DFT results

Compound, Symmetry, System, measured, Functional, Remark, Result
Ga5BAs6, "Pm, #6", -, -, PBEsol, -, median optical transition energy E_med 3.806 eV
Pd5Ag2, C2/c, "(001) surface, 3.6 Å film", -, HSE06, -, WF 4.55 eV
Ta2S3(110) slab, "P2_1/m, #11", 5.7 Å slab, -, PBEsol, -, DOS near EF (about ±0.2 eV) 0.259 states/eV per atom
Co2PtNi2, I4/mmm, -, -, PET-OMat-S (machine-learned potential), -, ΔHf -0.01 eV/atom
edgarite (Nb3FeS6), P6322, -, "ordered moment = 3.8 μB (for Fe, 4.2 K)", PBEsol, -, DOS near EF (about ±0.4 eV) 0.378 states/eV per atom; spin polarisation in the vicinity of the Fermi level 4.56 %; highest spin moment of any atom 0.541 μB
Nb2S, "C2/m, #12", "chlorine at the sulfur position (site 1 of 2), 1 out of 12", -, HSE06, doubtful: it includes the strain energy of another functional's geometry, substitution energy E_sub 1.85 eV
Ca4MgAu, "F-43m, #216", "lithium at the magnesium position, 1 out of 4", -, r2SCAN, -, substitution energy E_sub 0.20 eV
Mn8CN, Fm-3m, -, -, HSE06, -, net magnetization 3.10 μ_B/atom
Y4SnSbS2, P2/m, -, -, PBEsol, -, V/N 24.4 Å3/atom
Ni6ZnGa8, "R-3, #148", -, -, MACE-MPA-0 (machine-learned potential), -, V/N 14.2 Å3/atom
Ta5WMo6, Immm, "(001) surface, 13.5 Å film", -, HISS, doubtful: it includes the strain energy of another functional's geometry, specific surface energy 3.23 J/m²
PtCoGe(11-20) slab, "P3m1, #156", 8.1 Å slab, -, PBEsol, -, net magnetization 0.43 μ_B/atom
corundum-type In2O3(0001) slab, -, 9.7 Å slab, In2O3 (Ia-3): ionisation energy = 8.15 eV, LAK, -, VBM depth below vacuum 6.47 eV
Lu3In3Te5Se, "Cm, #8", -, -, WC, doubtful: it includes the strain energy of another functional's geometry, "energy of mixing ΔE_mix (reference states: LuInSe2 and LuInTe2, both in space group R3m) 1.857 meV/atom"
SrIr2Si2, I4/mmm, "neutral N interstitial, 25-atom cell, from the pure elements", -, HSE06, doubtful: it includes the strain energy of another functional's geometry, E_form -1.47 eV
TaIrRhCo, "P-1, #2", -, -, r2SCAN, -, DOS near EF (about ±0.4 eV) 0.592 states/eV per atom; isotropic shear modulus μ (Hill approximation) 175.6 GPa; VRH Young's modulus 440.6 GPa; ν (Hill average) 0.254; polycrystalline longitudinal sound velocity 5.743 km s⁻¹; aggregate shear-wave velocity VS 3.296 km s⁻¹
AuCu4Si, "C2/m, #12", "neutral silicon antisite on the gold site, pure-element reservoirs, 24-atom supercell", -, PBEsol, -, E_form -0.14 eV
Hf2NbC3, I4/mmm, "(001) surface, 13.6 Å film", -, LDA, doubtful: it includes the strain energy of another functional's geometry, specific surface energy 2.06 J/m²
BaCu2Se2(11-20) slab, "P-3m1, #164", 4.2 Å slab, bulk BaCu2Se2 (Pnma): band gap = 1.63 eV (diffuse reflectance), HISS+SOC, -, calculated VBM–CBM gap 2.35 eV
pyrite-type PbO2, "Pa-3, #205", "indium at the lead position, 1 out of 8", "undoped PbO2 (β, P42/mnm): optical gap = 1.7 eV", HISS, -, calculated maximum gap around the Fermi energy 0.945 eV; calculated gap between the highest occupied and lowest unoccupied levels 0.000 eV; M_tot per cell 1 μB; highest spin moment of any atom 0.116 μB
Rh2Pt(101) slab, "I4/mmm, #139", 10.5 Å slab, -, HSE12, doubtful: it includes the strain energy of another functional's geometry, specific surface energy 2.27 J/m²
Sn3Ge7Si2, "C2, #5", "neutral germanium antisite on the silicon site, pure-element reservoirs, 36-atom supercell", -, PBEsol, -, E_form -0.11 eV
L21 MnRh2Al(110) slab, -, 8.4 Å slab, -, HISS, -, calculated VBM–CBM gap 0.00 eV
HfTa2WC4, R3m, -, -, SG4, -, ΔHf -0.60 eV/atom
ordered Ga0.5Al0.5As(11-20) slab, "P-3m1, #164", 5.6 Å slab, -, HSE06, doubtful: the cell's symmetry or starting geometry may have kept it from a lower structure, DOS near EF (about ±0.2 eV) 0.389 states/eV per atom
Ca5As4P4(010) slab, "C2/m, #12", 6.0 Å slab, -, r2SCAN+D3(BJ), -, conduction band minimum below the vacuum level 2.04 eV
chalcopyrite CuInS2, "I-42d, #122", "tantalum at the indium position, 1 out of 8", -, HSE06, doubtful: it includes the strain energy of another functional's geometry, substitution energy E_sub 1.13 eV
Ca4MgAg, "P4/mmm, #123", -, -, rev-vdW-DF2, doubtful: it includes the strain energy of another functional's geometry, ΔHf -0.14 eV/atom
MnCo4Ga5, "P4/mmm, #123", -, -, PBEsol+DMFT, -, largest lasting magnetic moment of any d shell in the paramagnetic regime 2.364 μB; highest instantaneous on-site magnetic moment of the d electrons 2.855 μB
LaRhNiGa2(100) slab, "P4/nmm, #129", 8.5 Å slab, -, HSE06, -, WF 3.78 eV
orthorhombic LiInS2(100) slab, -, 10.3 Å slab, -, optB88-vdW, doubtful: it includes the strain energy of another functional's geometry, specific surface energy 0.65 J/m²
Sc2Ir, Fd-3m, "Co substituting for Ir, 1 in 8", -, PBEsol, -, DOS near EF (about ±0.4 eV) 0.819 states/eV per atom